Simulation summary

N12 predicts that MgBi2O6 (P4_2/mnm) (uniaxial strain ε = +3% along [001]) (remark: without LO-TO splitting) has a top zone-centre optical mode of 626 cm⁻¹.
HSE06 hybrid DFT gives In3Al2P2Sb3 (R3m) a theoretical electronic band gap of 0.00 eV.
r2SCAN meta-GGA predicts that Cs3RbLi2P2 (Pm) (uniaxial strain ε = +3% along [100]) has a cell parameter a of 6.761 Å, a b-axis lattice constant of 6.299 Å, a unit cell dimension c of 6.858 Å, a mass per unit volume of 3.342 g/cm3, an average distance from each atom to its closest neighbor of 3.033 Å and a smallest first-neighbour distance of cesium of 3.640 Å.
GGA-PBEsol predicts that NaSr2TlCl6 (R3) (remark: without LO-TO splitting) has a top zone-centre optical mode of 226 cm⁻¹.
r2SCAN+D4 predicts that Cd2Zn3Se2Te3 (R3m) has an average volume per atom of 28.3 Å^3/atom.
PET-OMAD-S (machine-learned potential) predicts that Sc2YN3 (Immm) has an average volume per atom of 12.2 Å^3/atom.
SevenNet-0+D3(BJ) (machine-learned potential) predicts that NbPO5 (P4/nmm) has a lowest optical phonon frequency at Γ (imaginary shown as negative) of -51.61 cm⁻¹.
GGA-PBEsol gives silver aluminum sulfide (C2) (lattice parameters set to AuAlS2 values) a theoretical electronic band gap of 1.29 eV. Measurements on unstrained AgAlS2 (I-42d) find a band gap of 3.13 eV (single crystal, room-temperature gap).
GGA-PBEsol predicts that ordered AlAs0.8Sb0.2 (I-4m2) (uniaxial strain ε = +1% along [001]) has an average volume per atom of 24.2 Å^3/atom.
r2SCAN meta-GGA gives Ga2Al2N3As (P3m1) (+3% biaxial strain in the (0001) plane) a cell parameter a of 3.417 Å, a unit cell dimension c of 10.88 Å, a mass per unit volume of 4.684 g/cm3, an average distance from each atom to its closest neighbor of 1.999 Å, a smallest first-neighbour distance of arsenic of 2.300 Å and a distance from As to its farthest first-shell neighbor of 2.480 Å.
HSE06 hybrid DFT predicts that Cs2HgTe2 (I4/mmm) has an enthalpy of formation of -0.90 eV/atom.
HSE06 hybrid DFT gives AgCu6In (P-6m2) a theoretical electronic band gap of 0.00 eV.
PET-MAD-S 1.6 (machine-learned potential) gives ordered CaMg0.5Zn1.5 (R-3m) a lowest optical phonon frequency at Γ (imaginary shown as negative) of 80.05 cm⁻¹.
GGA-PBEsol gives antiperovskite Sr3NSb a B0 of 50 GPa.
GGA-PBEsol predicts that AlNbO4 (Cmmm) (-1% biaxial strain in the (100) plane) has an energy relative to the unstrained structure of 4.066 meV per atom and a mean biaxial stress (tension positive) of -6.260 GPa.
PET-MAD-S 1.6 (machine-learned potential) predicts that ordered Mg0.8Zn0.2Se (R3m) (under 3 GPa) has an average volume per atom of 24.2 Å^3/atom.